Mo₂Ta₃Nb₄ in P-3m1, under an applied pressure of 8 GPa by HSEsol+SOC → calculated bandgap energy 0.0 eV
carbon dioxide-III in Cmce by SCAN+rVV10 → calculated bandgap energy 7.2 eV
V6CuTeSe in P-6 by PBEsol+DMFT → calculated bandgap energy 0.0 eV
FeMnSi₂ in P4/mmm by DFT-PBEsol → calculated bandgap energy 0.0 eV
C₂₈H₂₂O₂S₄ in P2₁/c, under an applied pressure of 0.5 GPa by r²SCAN+rVV10 → calculated bandgap energy 1.2 eV
NiZr₃O in Cmcm, +1.5% (010) biaxial strain by DFT-PBEsol → calculated bandgap energy 0.0 eV
tetragonal CuZr₂ by DFT-PBEsol → calculated bandgap energy 0.0 eV [experiment: band gap 0 eV (a metal, no gap)]
RhLiCs₂F₆ in P-3m1 by EV93 → calculated bandgap energy 2.5 eV
gamma-manganese selenide by PBEsol+SOC (remark: not the ground state) → calculated bandgap energy 0.0 eV [experiment: MnSe (P63mc): band gap 3.5 eV (nanostructure, optical gap)]
MgSc2Ir in P4/mmm, +1% biaxial strain in the (110) plane by vdW-DF-C09 → calculated bandgap energy 0.0 eV
InAl4PSb4 in I-4 by evGW0@r²SCAN → calculated bandgap energy 1.8 eV
ordered ZnSe₀.₂Te₀.₈ in I-4 by evGW0@r²SCAN → calculated bandgap energy 2.5 eV